Simulation summary

When RbHS (P21/m) (+0.75% biaxial strain in the (010) plane) is calculated with RS-DDH, the computed direct band gap is 5.812 eV.
When ordered Hf0.5Zr0.5S0.75Se1.25 (P3m1) (+3% (0001) biaxial strain, out-of-plane dimension fixed) is calculated with rev-vdW-DF2, the computed direct band gap is 0.902 eV.
We ran TPSSh on wurtzite CdSe (P6_3mc) (ε_[11-20] = -1.5%, uniaxial) and found that its computed direct band gap is 1.356 eV. Experiment gives unstrained CdSe (α, P63mc) a band gap of 1.74 eV (298 K).
We ran QSGW on ordered CaAs0.25P2.75 (P1) ((100) plane strained biaxially by +2%) and found that its computed direct band gap is 2.192 eV.
We ran mBEEF on ZrSi3C4 (R3m) and found that its computed direct band gap is 1.417 eV.
When ScAlO3 (Pmc2_1) (lattice fixed to that of YAlO3) is calculated with HSE06, the computed direct band gap is 5.272 eV.
When ordered Mg0.5Zn0.5O (I4_1/amd) (ε_[001] = -2.4%, uniaxial) is calculated with HSE12s, the computed direct band gap is 5.370 eV. As measured, Mg0.5Zn0.5O (alloy, P63mc) has a band gap of 4.5 eV (film).
When LiBaSb (P6_3/mmc) is calculated with HSE06, the computed direct band gap is 1.466 eV.
We ran HSE06+D3 on PSI (P3m1) and found that its computed direct band gap is 1.809 eV.
When 4H-ZnS (P6_3mc) (ε_[11-20] = +1.2%, uniaxial) is calculated with HSE06, the computed direct band gap is 3.386 eV. Measurements on unstrained ZnS (4H, P63mc) find a band gap of 3.85 eV.
When w-BAs ((10-10) plane strained biaxially by +0.5%) is calculated with HSE06, the computed direct band gap is 2.971 eV. In experiments on unstrained BAs (zinc blende, F-43m), the smallest direct gap is 4.12 eV (300 K, spectroscopic ellipsometry).
When SrCdF4 (I4_1/a) is calculated with HSE06, the computed direct band gap is 6.545 eV, the reciprocal of the direction-averaged inverse hole effective mass is 5.099 m₀, the c11 is 99.34 GPa, the c12 is 40.24 GPa, the c13 is 17.24 GPa and the c33 is 74.06 GPa.
We ran HSE06 on LiSe2 (P2_1/c) and found that its computed direct band gap is 1.086 eV.
When CaCd2ZnSe4 (R3m) (P = 4 GPa) is calculated with r2SCAN, the computed direct band gap is 1.406 eV.
We ran HSE06 on ordered Ge0.2Si0.8C (Imm2) and found that its computed direct band gap is 2.203 eV.
When C5N4 (R3c) (P = 1 GPa) is calculated with HSE06+D3, the computed direct band gap is 7.410 eV.